Computed values

Crystal	Space group	Case	Theory	Result	observed
TiNiSb	F-43m, cubic	-	DFT-LDA	V/N 16.3 Å3/atom	volume 16.92 Å³/atom (diffraction)
CaF2-type nickel disilicide	-	-2.25% uniaxial strain along [001]	GFN1-xTB (tight binding)	ΔE vs. the undeformed cell 0.568 meV/atom; tension-positive uniaxial stress -0.321 GPa	-